{"formula": "InVO3", "sg": "Pm-3m", "xc": "r²SCAN", "remark": "the magnetic order is undecided", "highest magnetic moment on any atom [μ_B]": 0.85, "magnetisation μ_0M [T]": 0.25, "abs(P(E_F)) [%]": 44, "FM stabilisation energy against the most favourable competing order [meV per magnetic atom]": 3}
{"formula": "Au₂VN", "sg": "Pm, #6", "xc": "r²SCAN", "highest magnetic moment on any atom [μ_B]": 0.66, "magnetisation μ_0M [T]": 0.00, "abs(P(E_F)) [%]": 0.00, "FM stabilisation energy against the most favourable competing order [meV per magnetic atom]": -19}
{"formula": "IrMn₃", "sg": "I4/mmm, #139", "measured": "IrMn3 (phase not stated): ordered moment = 2.6 μB (for Mn)", "xc": "r²SCAN", "highest magnetic moment on any atom [μ_B]": 3.75, "magnetisation μ_0M [T]": 0.00, "abs(P(E_F)) [%]": 0.00, "FM stabilisation energy against the most favourable competing order [meV per magnetic atom]": -278}
{"formula": "SrPrMn2O5F", "sg": "P21", "xc": "r²SCAN", "remark": "4f moments left out", "highest magnetic moment on any atom [μ_B]": 3.38, "magnetisation μ_0M [T]": 0.77, "abs(P(E_F)) [%]": 100, "FM stabilisation energy against the most favourable competing order [meV per magnetic atom]": 20}
{"formula": "WCrF₇", "sg": "P1̄, #2", "xc": "r2SCAN+U+rVV10", "highest magnetic moment on any atom [μ_B]": 2.39, "magnetisation μ_0M [T]": 0.00, "FM stabilisation energy against the most favourable competing order [meV per magnetic atom]": -7}
{"formula": "Ti8Si", "sg": "Cmmm", "xc": "r²SCAN", "remark": "the magnetic order is undecided", "highest magnetic moment on any atom [μ_B]": 0.88, "magnetisation μ_0M [T]": 0.02, "abs(P(E_F)) [%]": 26}
{"formula": "WCuNO₆", "sg": "P1̄, #2", "xc": "r2SCAN+rVV10", "highest magnetic moment on any atom [μ_B]": 0.68, "magnetisation μ_0M [T]": 0.00, "FM stabilisation energy against the most favourable competing order [meV per magnetic atom]": -12}
{"formula": "Sc₂FeCuO₅", "sg": "Pmma, #51", "xc": "r2SCAN+U", "highest magnetic moment on any atom [μ_B]": 3.63, "magnetisation μ_0M [T]": 0.00, "FM stabilisation energy against the most favourable competing order [meV per magnetic atom]": -216}
{"formula": "RuY₂O₅", "sg": "Pnma, #62", "xc": "r²SCAN", "highest magnetic moment on any atom [μ_B]": 1.01, "magnetisation μ_0M [T]": 0.00, "FM stabilisation energy against the most favourable competing order [meV per magnetic atom]": -2}
{"formula": "Cu2O(SO4)", "sg": "C2/c", "measured": "Cu2O(SO4) (monoclinic dolerophanite, C2/m): ordered moment = 0.86 μB (for Cu, 1.5 K, neutron powder diffraction); CuS0.5O2.5 (alloy, C2/m): saturation moment per atom = 0.0575 μB (along b, 1.5 K, neutron diffraction)", "xc": "r2SCAN+U", "highest magnetic moment on any atom [μ_B]": 0.70, "magnetisation μ_0M [T]": 0.00, "FM stabilisation energy against the most favourable competing order [meV per magnetic atom]": -12}
{"formula": "SnFeNiMgSe₄", "sg": "Pmmn, #59", "xc": "r2SCAN+rVV10", "highest magnetic moment on any atom [μ_B]": 3.09, "magnetisation μ_0M [T]": 0.00, "abs(P(E_F)) [%]": 0.00, "FM stabilisation energy against the most favourable competing order [meV per magnetic atom]": -201}
{"formula": "Hf₃Eu₃Sb₄", "sg": "Pmma, #51", "xc": "r²SCAN", "remark": "the magnetic order is undecided", "highest magnetic moment on any atom [μ_B]": 6.93, "magnetisation μ_0M [T]": 0.00, "abs(P(E_F)) [%]": 0.00, "FM stabilisation energy against the most favourable competing order [meV per magnetic atom]": -2}